{"formula": "Ca3Ag2Sn", "sg": "P4/mmm", "case": "on the lattice of Ca3Ag2Ga", "xc": "HSE", "bulk modulus B [GPa]": 44}
{"formula": "CaCrRh2", "sg": "P4/mmm", "case": "at 12 GPa", "xc": "GGA-PBEsol", "volume per atom [Å³ per atom]": 14.6}
{"formula": "RuCo6Ni", "sg": "P4/mmm, #123", "xc": "GGA-PBEsol", "N(E) within ~0.2 eV of EF [states/eV per atom]": 1.373, "spin polarization ratio near the Fermi energy [%]": -23.67, "VRH shear modulus G [GPa]": 136.1, "Hill Young's modulus EH [GPa]": 344.5, "elastic modulus C11 [GPa]": 364.0, "elastic modulus C12 [GPa]": 186.6}
{"formula": "Zn3InAlTe6", "sg": "R3, #146", "xc": "PET-OMat-S (machine-learned potential)", "bulk modulus B [GPa]": 29}
{"formula": "pyrite-type SiO2", "measured": "SiO2 (P3221): volume = 12.55 Å³/atom (diffraction)", "xc": "DFT-LDA", "volume per atom [Å³ per atom]": 7.3}
{"formula": "Sr2Co2In", "sg": "Immm, #71", "case": "spin-unpolarized", "xc": "GGA-PBEsol", "N(E) within ~0.4 eV of EF [states/eV per atom]": 1.234, "ΔE vs. the FM-initialized calculation [meV per Co atom]": 38.94}
{"formula": "C12H12S4", "sg": "P21/c, #14", "case": "under 3 GPa pressure", "xc": "rVV10", "hole effective mass (harmonic mean over directions) [m_0]": 0.716}
{"formula": "LaF3", "sg": "P63/m", "measured": "LaF3 (P-3c1): band gap = 9.7 eV", "xc": "HSE", "computed direct band gap [eV]": 9.964}